titanium nitride (Ti$_2$N) (space group P$\bar{3}$1m, #162) was studied in the RPA on formation and cohesion (on r²SCAN's orbitals) (remark: from hcp Ti), where its RPA formation energy equals -1.25 eV atom⁻¹. As measured, Ti2N (P42/mnm) has a formation enthalpy of -397.4 kJ/mol, or -1.373 eV/atom (handbook value quoted as experimental). Sr2MgP2 (space group Cmc21) was studied in the RPA on formation and cohesion (on r²SCAN's orbitals), where its RPA formation energy equals -1.22 eV atom⁻¹ and its cohesive energy in the random-phase approximation equals 3.45 eV atom⁻¹. Heusler Co$_2$TiSn (space group Fm$\bar{3}$m, #225) was studied in the RPA on formation and cohesion (on r²SCAN's orbitals) (remark: from ferromagnetic hcp Co, hcp Ti and white Sn), where its RPA formation energy equals -0.368 eV atom⁻¹. In experiments on it, the formation enthalpy is -154 kJ/mol (powder, 298 K, high-temperature direct synthesis calorimetry). Within the RPA on formation and cohesion (on r²SCAN's orbitals), Ba$_3$Sb$_2$O$_8$ (space group R$\bar{3}$m, #166) is found to have a RPA formation energy of -2.37 eV atom⁻¹ and a cohesive energy in the random-phase approximation of 4.72 eV atom⁻¹. Within the RPA on formation and cohesion (on r²SCAN's orbitals), SrAl$_2$As$_2$O$_7$ (space group R$\bar{3}$, #148) (remark: from grey As) is found to have a RPA formation energy of -2.61 eV atom⁻¹. Within the RPA on formation and cohesion (on r²SCAN's orbitals), CoNiGa2 (space group P4/mmm) (remark: from ferromagnetic hcp Co) is found to have a RPA formation energy of -0.301 eV atom⁻¹. the Co-Zn compound Co$_3$Zn$_5$ (space group Cmmm, #65) was studied in the RPA on formation and cohesion (on r²SCAN's orbitals) (remark: from ferromagnetic hcp Co), where its RPA formation energy equals 0.12 eV atom⁻¹. aluminum tin oxide (Al$_2$SnO$_5$) (space group Cmcm, #63) was studied in the RPA on formation and cohesion (on r²SCAN's orbitals) (remark: from white Sn), where its RPA formation energy equals -2.77 eV atom⁻¹. Ti$_2$TlC MAX phase was studied in the RPA on formation and cohesion (on r²SCAN's orbitals) (remark: from hcp Ti), where its RPA formation energy equals -0.634 eV atom⁻¹. rock-salt BaS (space group Fm$\bar{3}$m, #225) was studied in the RPA on formation and cohesion (on r²SCAN's orbitals), where its RPA formation energy equals -2.43 eV atom⁻¹ and its cohesive energy in the random-phase approximation equals 4.70 eV atom⁻¹. In experiments on BaS (Fm-3m), the formation enthalpy is -460 kJ/mol (298 K, tabulated standard enthalpy) and the cohesive energy is 214.6 kcal/mol (rock salt). KLaTe2 (space group R-3m) was studied in the RPA on formation and cohesion (on r²SCAN's orbitals), where its RPA formation energy equals -1.65 eV atom⁻¹. Within the RPA on formation and cohesion (on r²SCAN's orbitals), Ti$_3$SiC$_2$ MAX phase (remark: from hcp Ti) is found to have a RPA formation energy of -0.86 eV atom⁻¹.